crystal & symmetry & system & functional & remark & volume [Å3/atom] & measured \\
\hline
EuGe2-type CaSi2 & P-3m1 & - & DFT (LDA) & - & 20.3 & volume = 22.25 Å³/atom (diffraction) \\
IrCoNi2Si4 & Pm & (001) in-plane biaxial strain of +3% & MACE-MPA-0 (machine-learned potential) & - & 13.0 & - \\
YScAl2N4 & Pmm2 & - & DFT (LDA) & - & 10.4 & - \\
Cs2AgSbCl6 double perovskite & Fm-3m & - & DFT-PBEsol & - & 29.5 & volume = 30.32 Å³/atom (213 K, diffraction) \\
TiSi2C3 & I-4m2 & -1% biaxial strain in the (001) plane & PET-OMat-S (machine-learned potential) & - & 11.3 & - \\
Ga3As2Bi & I-4m2 & - & PET-OMAD-S (machine-learned potential) & - & 25.5 & - \\
Na12Hg2CuAgO8 & Amm2 & - & DFT-PBE & - & 18.7 & - \\
NiCuAl2 & P4/mmm & +1% biaxial strain in the (001) plane & DFT-PBE & - & 12.8 & - \\
Ba3ZrTi2O9 & P4mm & uniaxial strain ε = +0.5% along [001] & rigid-ion Morse (force field) & doubtful & 13.6 & - \\
Ni2GaBi & Pmc21 & -1.2% uniaxial strain along [001] & DFT-PBEsol & - & 15.8 & - \\
tetragonal PbTiO3 & - & (001) in-plane biaxial strain of +2% & DFT-PBEsol & - & 12.6 & unstrained PbTiO3 (P4mm): volume = 12.66 Å³/atom (90 K, diffraction) \\
SiGe & P3m1 & - & DFT-PBEsol & - & 21.4 & - \\
Ge7Si & P3m1 & (0001) in-plane biaxial strain of +2% & Tersoff (force field) & - & 23.0 & - \\
MnFe2CoNi8 & P4/mmm & - & DFT-PBE & - & 11.2 & - \\
BaSrCa2Ti4O12 & I4/mmm & (001) in-plane biaxial strain of +1% & rigid-ion Morse (force field) & - & 12.1 & - \\
CuGaSSe & Cc & under 8 GPa & DFT-PBEsol & - & 18.2 & - \\
HfZr2TiO8 & P-4m2 & under 16 GPa & MACE-MPA-0 (machine-learned potential) & - & 10.4 & - \\
SrIr2 & Fd-3m & - & DFT-PBE & - & 19.4 & - \\
PbSn4S5 & I4/mmm & - & DFT-PBEsol & - & 24.0 & - \\
TlFeNbO4 & P4322 & - & PBE+U & - & 15.0 & - \\
TiSeTe & P-3m1 & +1% biaxial strain in the (0001) plane & PBE+D3(BJ) & - & 23.8 & - \\
ScGaO3 & R3c & - & DFT-PBEsol & - & 10.6 & - \\
Hf5SiN8 & R-3m & - & DFT-PBE & - & 12.6 & - \\
MoAs & I41md & - & DFT-r2SCAN & - & 16.2 & - \\
Al3InN4 & I4/mmm & +1.2% uniaxial strain along [001] & DFT-PBEsol & - & 9.6 & - \\
cubic perovskite CsCdF3 & - & - & DFT-PBEsol & - & 18.1 & - \\
Ga3AlO6 & R3 & +1% biaxial strain in the (0001) plane & GFN1-xTB (tight binding) & - & 10.5 & - \\
Mg2CdZnSe4 & Pm & - & r2SCAN+D3(BJ) & - & 25.6 & - \\
orthorhombic Sb2Se3 & - & - & MACE-MPA-0+D3(BJ) (machine-learned potential) & - & 27.4 & volume = 27.09 Å³/atom (diffraction) \\
GeHf3O8 & P3 & - & MACE-MPA-0 (machine-learned potential) & - & 27.2 & - \\
CaPt5 & P6/mmm & (11-20) in-plane biaxial strain of +1% & DFT-PBEsol & - & 18.0 & - \\
Ga2TeSe & R3m & - & PET-OMAD-S+D3(BJ) (machine-learned potential) & - & 25.4 & - \\